compound	space group	case	functional	remark	electron work function [eV]	expt.
Al$_4$PtCo$_2$Ru	-	(11-20) film, ≈8-Å-thick layer, film plane {110} in the underlying cubic frame	DFT (PBEsol)	-	4.95	-
Ga$_3$La	#12	(001) face, 13.9 Å thick	HSEsol	-	3.96	-
AlCu$_2$Ag	#59	(100) face, 12.9 Å thick	r2SCAN+SOC	-	4.82	-
VZrHfS$_6$	-	In$_{V}$ in a sheet, substituted fraction x = 1/4	DFT (PBEsol)	-	6.01	-
Ba$_3$Ge$_4$	#71	(010) face, 5.0 Å thick	DFT (PBEsol)	-	2.44	-
HfMnSb$_2$	#164	(10$\bar{1}$0) face, 13.7 Å thick	HSE06 hybrid DFT	doubtful	4.83	-
CrW$_3$V$_4$	#123	(110) face, 10.7 Å thick	HSE06 hybrid DFT	-	4.92	-
HfMoAs	P-62m	(10-10) surface, 18.3 Å film	r2SCAN+SOC	-	3.98	-
PdIr$_2$Y$_4$	#166	(0001) face, 15.6 Å thick	HSE06 hybrid DFT	-	2.55	-
Ir$_8$W	#139	(001) face, 7.7 Å thick	vdW-DF3-opt1	-	5.62	-
AlLaSi$_2$	#164	(11$\bar{2}$0) face, 10.4 Å thick	HSE06 hybrid DFT	-	3.56	-
AuNiTaTi	#99	(110) face, 6.7 Å thick	HSE06 hybrid DFT	-	4.48	-
SrMgAu	Pnma	(001) surface, 4.5 Å film	DFT (PBEsol)	doubtful	2.49	-
TaNbAu2	Cmm2	(010) surface, 6.3 Å film	DFT (PBEsol)	-	4.56	-
TiZrSi	-	(001) film, around 7 Å in thickness, indices relative to the ordered structure's axes	HSE06 hybrid DFT	-	3.17	-
ReMo$_4$S$_8$Se$_2$	#8	sheet, 2 layers thick	r2SCAN+D3(BJ)	-	4.17	-
Y$_4$CSn$_2$	#139	(100) face, 11.8 Å thick	r2SCAN meta-GGA	-	3.30	-
Sc4Pd2AgIn	R-3m	(10-10) surface, 5.5 Å film	DFT (PBEsol)	-	3.52	-
Ru$_4$Zr$_5$Hf	#123	(110) face, 6.9 Å thick	r2SCAN+SOC	-	4.19	-
AlAg$_2$Te$_3$	#9	(010) face, 6.6 Å thick	r2SCAN meta-GGA	-	5.74	-
cubic TaC	-	(001) face, 4.4 Å thick	r2SCAN+rVV10	-	3.21	work function = 4.3 eV ((001) face, experiment quoted from Aizawa)
Au$_2$Nb	#63	(001) face, 7.2 Å thick	SOGGA	-	4.93	-
HgSr$_2$Ge	#225	(110) face, 8.2 Å thick	HSE06 hybrid DFT	doubtful	3.05	-
Sn$_2$AgRh$_2$	-	(100) film, around 11 Å in thickness, indices relative to the ordered structure's axes	HSE06 hybrid DFT	-	4.36	-